{"formula": "tetragonal Hg2Cd", "sg": "#139", "xc": "SCAN", "calculated Eg [eV]": 0.00}
{"formula": "hexagonal CdSnSe2", "sg": "#187", "xc": "DFT-LDA", "volume per atom [Å3/atom]": 28.7}
{"formula": "orthorhombic AgSn3", "sg": "#65", "xc": "GGA-PBE", "remark": "doubtful: it includes the strain energy of another functional's geometry", "E_f [eV per atom]": 0.16}
{"formula": "cubic BaSrHfNbO6", "sg": "#216", "xc": "r2SCAN meta-GGA", "volume per atom [Å3/atom]": 13.9}
{"formula": "monoclinic ordered In0.5Al0.5As0.5Sb0.25P0.25", "sg": "#6", "xc": "GW (G0W0@PBEsol)", "calculated Eg^dir [eV]": 0.818}
{"formula": "rhombohedral Pd4Al3Sn", "sg": "#146", "xc": "r2SCAN meta-GGA", "volume per atom [Å3/atom]": 15.4}
{"formula": "orthorhombic W2MoO9", "sg": "#65", "case": "+3.6% biaxial strain in the (001) plane", "xc": "GGA-PBEsol", "remark": "doubtful: the gap is so narrow that the bands may be inverted", "electron effective mass m* [mₑ]": 0.22}
{"formula": "tetragonal ordered Hf0.5Zr0.5S2", "sg": "#115", "xc": "DFT-LDA", "calculated Eg [eV]": 0.57}
{"formula": "rutile ZnF2", "sg": "P42/mnm", "xc": "LDA (VWN)+U", "calculated Eg^dir [eV]": 3.395, "experiment": "band gap 7.0 eV"}
{"formula": "ZnSnO2", "case": "two-dimensional structure", "xc": "GGA-PBE", "mean 2D Young's modulus [N/m]": 23.64}
{"formula": "monoclinic Li2CuO2", "sg": "#15", "xc": "DFT-LDA", "remark": "doubtful", "average DOS within approximately ±0.4 eV of the Fermi level [states/eV per atom]": 0.501, "highest spin magnetic moment among all atomic sites [Bohr magnetons]": 0.175, "E − E(Immm ordering) [meV/atom]": 142.8, "experiment": "Li2CuO2 (orthorhombic Immm): ordered moment 0.963 μB (single crystal, for Cu, 2 K, single-crystal neutron diffraction)"}
{"formula": "trigonal NbWS2Se2", "sg": "#156", "xc": "PBE+D3(BJ)", "volume per atom [Å3/atom]": 19.2}
{"formula": "VTiCN", "sg": "P4/mmm", "case": "+2% uniaxial strain along [001]", "xc": "GGA-PBEsol", "lattice parameter along the a axis [Å]": 2.954, "cell parameter along the c axis [Å]": 4.225, "D_calc [g/cm³]": 5.623, "⟨dNN⟩ [Å]": 2.089, "shortest C nearest-neighbour distance [Å]": 2.089, "maximum first-shell bond length around carbon [Å]": 2.112}
{"formula": "rocksalt InSb", "sg": "#225", "xc": "MS2", "Poisson's ratio (Voigt–Reuss–Hill average)": 0.413, "experiment": "InSb (F-43m): Poisson's ratio 0.298 (isotropic average of measured elastic constants)"}
{"formula": "HfO2", "sg": "Pca21", "case": "+1.5% biaxial strain in the (001) plane", "xc": "PET-OMAD-S (machine-learned potential)", "volume per atom [Å3/atom]": 11.2, "experiment": "unstrained HfO2 (P21/c): volume 11.53 Å³/atom (diffraction)"}
{"formula": "hexagonal TiO2", "sg": "#180", "case": "+1% biaxial strain in the (10-10) plane", "xc": "GGA-PBE", "frequency of the lowest Γ-point optical mode (negative values denote imaginary frequencies) [1/cm]": 38.87, "mean high-frequency relative permittivity": 3.664, "n_avg (long-wavelength limit, mean over directions)": 1.914, "experiment": "unstrained TiO2 (phase not stated): refractive index 2.6 (at 1060 nm, 298 K); unstrained TiO2 (rutile, P42/mnm): electronic permittivity 7"}
{"formula": "hexagonal Sc6BSnSi", "sg": "#174", "xc": "PET-OMat-S (machine-learned potential)", "bulk modulus B0 [GPa]": 78}
{"formula": "monoclinic PbSi5Ge4C2", "sg": "#8", "case": "+1% biaxial strain in the (001) plane", "xc": "r2SCAN meta-GGA", "maximum first-shell bond length around lead [Å]": 2.661, "strain perpendicular to the (001) plane [%]": -0.420}
{"formula": "simple cubic Sb", "xc": "GGA-PBEsol", "remark": "doubtful", "average DOS within approximately ±0.4 eV of the Fermi level [states/eV per atom]": 0.494}
{"formula": "orthorhombic B2NP", "sg": "#25", "xc": "PBE+D3(BJ)", "maximum first-shell bond length around boron [Å]": 1.551}
{"formula": "orthorhombic ordered W0.25Mo0.75S2", "sg": "#25", "case": "+2.4% biaxial strain in the (001) plane", "xc": "GFN1-xTB (tight binding)", "remark": "doubtful: it relaxed to a cell whose proportions differ from the given one's by over 8%", "volume per atom [Å3/atom]": 18.3}
{"formula": "cubic NiTi2", "sg": "#225", "xc": "GGA-PBEsol", "bulk modulus B0 [GPa]": 129}
{"formula": "ZrSeTe", "case": "two-dimensional structure", "xc": "DFT-LDA", "work function φ [eV]": 5.14}
{"formula": "monoclinic InHgAsS3", "sg": "#9", "case": "+1.5% biaxial strain in the (001) plane, other dimensions held", "xc": "GGA-PBE", "⟨dNN⟩ [Å]": 2.435, "shortest As nearest-neighbour distance [Å]": 2.266, "maximum first-shell bond length around arsenic [Å]": 2.357}
{"formula": "hexagonal Na3Bi", "sg": "#194", "xc": "DFT-LDA", "volume per atom [Å3/atom]": 28.8}
{"formula": "tetragonal PbMgS2", "sg": "#140", "xc": "PET-OMAD-S (machine-learned potential)", "frequency of the lowest Γ-point optical mode (negative values denote imaginary frequencies) [1/cm]": -58.78}
{"formula": "Ni2SiO4 spinel", "case": "+1.2% biaxial strain in the (111) plane", "xc": "GGA-PBEsol", "volume per atom [Å3/atom]": 9.3, "experiment": "unstrained Ni2SiO4 (Fd-3m): volume 9.30 Å³/atom (293 K, diffraction)"}
{"formula": "orthorhombic CsCaI2Br", "sg": "#47", "case": "+1% biaxial strain in the (001) plane", "xc": "RPBE", "elastic strain energy [meV/atom]": 0.777, "half-trace of the in-plane stress tensor (compression negative) [GPa]": 0.269}
{"formula": "rhombohedral ordered Li0.5Na0.5Cl0.5Br0.5", "sg": "#160", "case": "-1.5% biaxial strain in the (0001) plane", "xc": "PBE+D3", "calculated Eg^dir [eV]": 4.557}
{"formula": "MnBi2Te4", "case": "two-dimensional structure, +2% biaxial strain in its plane", "xc": "GGA-PBE", "VBM depth below vacuum [eV]": 4.96}
{"formula": "rhombohedral ordered GeS0.5Se0.5", "sg": "#166", "xc": "PET-OMat-S (machine-learned potential)", "Voigt–Reuss–Hill shear modulus [GPa]": 33.93, "Young's modulus E in the Hill approximation [GPa]": 85.10, "second-order elastic constant C11 [GPa]": 102.3, "second-order elastic constant C12 [GPa]": 29.07, "second-order elastic constant C13 [GPa]": 43.37, "second-order elastic constant C33 [GPa]": 83.02}
{"formula": "trigonal Se", "sg": "P3121", "case": "+3% biaxial strain in the (0001) plane", "xc": "LAK", "calculated Eg [eV]": 1.52, "experiment": "unstrained Se (hexagonal, P3121): band gap 1.74 eV (300 K)"}